First-principles data

KSb [P21/c, monoclinic], based on the r²SCAN-rVV10 crystal structure
functional: G0W0@HSE06
calculated band-gap energy: 1.62 eV
experimental value: band gap 0.9 eV

BaNd2ZnO5 [I4/mcm]
functional: r2SCAN+D4
length of lattice vector a: 6.755 Å
cell parameter along the c axis: 11.532 Å
experimental value: a = 6.775, c = 11.548 Å (diffraction)

chalcopyrite silver gallium diselenide, r²SCAN-relaxed geometry
functional: PBE0
calculated band-gap energy: 2.01 eV
experimental value: band gap 1.85 eV (chalcopyrite)

LuPd3 [Pm-3m, cubic]
functional: SCAN
volume per atom: 16.3 Å³ per atom
experimental value: volume 16.43 Å³/atom (diffraction)